Calculated properties

Calculations on PtS2 [P63mc, hexagonal] (+1.6% biaxial strain in the (0001) plane, other dimensions held) with r²SCANh yield a calculated Eg (direct) of 1.764 eV.
With OFR2, we obtain for MgHgO2 [C2/c, monoclinic] a CBM effective mass of 0.46 m_0.
With GLLB-SC, we obtain for CdZn2S2Se [C222, orthorhombic] (+1% biaxial strain in the (001) plane) a calculated band gap of 1.56 eV.
With HSE12s, we obtain for MnGaGe [P4/nmm, tetragonal] (+2.25% shear strain between [110] and [001]) (remark: doubtful; without LO-TO splitting) a highest optical phonon frequency at Γ of 238 1/cm.
Calculations on Si5GeSn4 [I-4m2] with DFT-HSE06 yield a lowest q = 0 optical phonon frequency ν_opt (minus sign if imaginary) of 60.50 1/cm.
Calculations on HfSn3S5Se3 [R3m] with DFT-HSE06 yield a heat of formation of -0.67 eV per atom.
Calculations on Ag2ZnSiS4 [Pc] (+1.5% biaxial strain in the (010) plane) with r²SCAN+D3(BJ)-ATM yield a ΔE vs. the undeformed cell of 2.729 meV/atom and a mean biaxial stress (tension positive) of 1.425 GPa.
With LDA+SOC, we obtain for MoAu3 [R-3m, rhombohedral] an electronic density of states near the Fermi level (within about 0.2 eV) of 0.702 states/eV per atom.
Calculations on BaSnTe2 [R-3m, rhombohedral] with DFT-PBEsol yield a heat of formation of -0.97 eV per atom.
Calculations on CuCd2GaSe4 [I-4, tetragonal] (-2.4% biaxial strain in the (110) plane) with DD-r²SCANH yield a calculated Eg (direct) of 1.260 eV.
With DFT-r2SCAN, we obtain for Ta4Hf3NbC4 [P1, triclinic] a longitudinal wave speed cL in a polycrystal of 5.210 km s⁻¹, a S-wave velocity of the polycrystalline material of 2.876 km s⁻¹ and an elastic-constant Debye temperature TD of 389.8 K.
Calculations on Hf2N2Se [P-3m1, trigonal] with QSGW yield a calculated Eg (direct) of 2.904 eV.
With BEEF-vdW, we obtain for HfSe2Br2 [C2/m, monoclinic] a heat of formation of -1.17 eV per atom.
With WC, we obtain for GaAlN2 [P3m1, trigonal] (-2.4% biaxial strain in the (10-10) plane) a calculated band gap of 3.09 eV.
Calculations on VHfNbC3 [P-3m1] with DFT-PBEsol (remark: without LO-TO splitting) yield a highest optical phonon frequency at Γ of 705 1/cm.
With DFT-PBEsol, we obtain for RuCuAl6 [Fm-3m, cubic] (remark: doubtful) an electronic density of states near the Fermi level (within about 0.2 eV) of 0.422 states/eV per atom.
Calculations on Ni3Sn4 [C2/m, monoclinic] with DFT-PBEsol yield a V/N of 17.5 Å³/atom. Experiment gives it a volume of 17.86 Å³/atom (diffraction).
Calculations on BaCaZn2Ge2 [P-3m1] with DFT-PBEsol (remark: without LO-TO splitting) yield a highest optical phonon frequency at Γ of 217 1/cm.
Calculations on InGa3P4 [P3m1] (-1.2% biaxial strain in the (10-10) plane) with DFT-PBEsol (remark: without LO-TO splitting) yield a highest optical phonon frequency at Γ of 387 1/cm.
Calculations on SrPH [R3m, rhombohedral] with DFT-r2SCAN yield a V/N of 21.0 Å³/atom.
With DFT-r2SCAN, we obtain for In2Ge2S7 [C2/m, monoclinic] (remark: doubtful: it relaxed to a cell whose proportions differ from the given one's by over 8%) a V/N of 24.6 Å³/atom.
With DFT-HSE06, we obtain for HfTiHg [P4/nmm, tetragonal] a calculated band gap of 0.00 eV.
Calculations on Na2TiWN4 [I-4] with DFT-HSE06 yield a ρ of 4.693 g cm⁻³, a mean nearest-neighbor separation of 2.018 Å, an a of 5.258 Å, a unit cell dimension c of 8.541 Å and a mean interatomic distance between sodium and its 4 nearest neighbouring atoms of 2.485 Å.
With DFT-HSE06, we obtain for NaAgHgGeSSe3 [P1] a calculated band gap of 1.22 eV.
Calculations on ZnTe [P6422] (+2.25% shear strain between [0001] and [1-100]) with DFT-PBEsol yield a lowest q = 0 optical phonon frequency ν_opt (minus sign if imaginary) of 43.24 1/cm.
Calculations on ZrSnS2Se2 [P-3m1, trigonal] with DFT (LDA) (remark: doubtful: it includes the strain energy of another functional's geometry) yield a heat of formation of -0.93 eV per atom.
Calculations on LaBiRuAlO6 [R3] with WC yield a V/N of 11.6 Å³/atom.
With DFT-r2SCAN, we obtain for MnCoNiSn [F-43m, cubic] (on the lattice of MnCoNiAl) a magnetization M of 1.40 μ_B/atom. As measured, unstrained MnCoNiSn (F-43m) has a saturation moment per atom of 1.2 μB (5 K, magnetisation isotherm to 50 kOe).
Calculations on KAu2PSe4 [I222, orthorhombic] (at 1.5 GPa) with GW (G0W0 from r²SCAN) yield a calculated band gap of 1.83 eV.
Calculations on MgPt2Al [I4/mmm] with HISS+SOC yield a V/N of 14.6 Å³/atom.
With vdW-DF2, we obtain for PtAgCu2 [P4mm, tetragonal] an electronic density of states near the Fermi level (within about 0.2 eV) of 0.319 states/eV per atom and an avg. Fermi velocity vF of 8.082 10⁵ m/s.
Calculations on Ti2Cu [Fmmm, orthorhombic] with DFT-PBEsol yield a V/N of 14.8 Å³/atom.